Calculated properties

## Cd1 In2 O6 Si1 (R3̄, #148)
evGW0@PBEsol results
calculated band gap: 2.58 eV

## cadmium tin sulfide (CdSnS₂) (C2/m, #12), on the lattice of PbSnS2
HSEsol results
calculated band gap: 0.59 eV

## N1 P1 Se1 (I2₁2₁2₁, #24)
GGA-PBEsol results
calculated band gap: 1.61 eV

## magnesium sulphide (R3m, #160)
evGW@r2SCAN results
calculated band gap: 5.89 eV

## c-boron nitride, -1% biaxial strain in the (111) plane
BLYP+D3(BJ) results
calculated band gap: 4.90 eV
experiment: unstrained BN (cubic, F-43m): band gap = 6.4 eV

## CaYZn intermetallic (Cm, #8)
HISS+SOC results
calculated band gap: 0.00 eV

## V4C2PS (P-6m2)
HSE results
calculated band gap: 0.00 eV

## lanthanum lutetium oxide (P6̄m2, #187)
DD-r2SCANH+SOC results
calculated band gap: 4.51 eV
experiment: LaLuO3 (Pnma): optical gap = 5.6 eV (at an unstated temperature, on a single crystal)

## barium zinc oxysulfide (P6₃mc, #186)
HSE results
calculated band gap: 3.63 eV
experiment: BaZnOS (orthorhombic): band gap = 3.9 eV

## CaLaPt₄ intermetallic (Immm, #71)
LDA (VWN) results
calculated band gap: 0.00 eV

## silver(I) carbonate (P2₁/m, #11), +1.5% shear strain between [001] and [010]
HISS results
calculated band gap: 2.89 eV
experiment: unstrained Ag2CO3 (monoclinic, P21/m): band gap = 2.5 eV

## strontium orthovanadate (R3̄m, #166), +3% biaxial strain in the (10-10) plane
r²SCAN results
calculated band gap: 3.98 eV
experiment: unstrained Sr3V2O8 (rhombohedral, R-3m): optical gap = 3.85 eV (fundamental absorption boundary, optical absorption)

## AgCuCdSiSe4 (I-4), on the lattice of AgCuCdGeSe4
HSE results
calculated band gap: 1.28 eV

## Ca3 S4 Sb2 Te2 (R3̄m, #166), +1.5% biaxial strain in the (0001) plane, other dimensions held
DFT-LDA results
calculated band gap: 0.89 eV

## ordered Zr₂Si₀.₇₅Ge₀.₂₅ (P422, #89)
HSE results
calculated band gap: 0.00 eV

## lithium mercury nitride (Li₄HgN₂) (R3̄m, #166)
r2SCAN+D3(BJ) results
calculated band gap: 0.67 eV

## AlB4N5 (I-4m2)
HSE results
calculated band gap: 4.61 eV

## NaSbSe2 (R-3m)
r2SCAN50 results
calculated band gap: 2.95 eV
experiment: NaSbSe2 (Fm-3m): band gap = 1.3 eV (298 K, approximate)

## strontium calcium silver sulfide (SrCaAg₄S₄) (C2/m, #12)
HSE results
calculated band gap: 1.80 eV

## BaSrCuAg intermetallic (F4̄3m, #216), on the lattice of BaSrPdAg
GGA-PBEsol results
calculated band gap: 0.00 eV

## ordered Mg₀.₂Cd₀.₈S (R3m, #160), -3.6% biaxial strain in the (11-20) plane
PBE0 results
calculated band gap: 2.99 eV

## Be4 C3 N8 Si1 (C2, #5)
DD-RSH-CAM results
calculated band gap: 6.00 eV

## FeCoAl₂ intermetallic (Fm3̄m, #225), at 15 GPa
HSE results
calculated band gap: 0.00 eV

## NaBi2TaO6 (R3), +3% biaxial strain in the (10-10) plane, other dimensions held
r2SCAN+D3(BJ)-ATM results
calculated band gap: 3.53 eV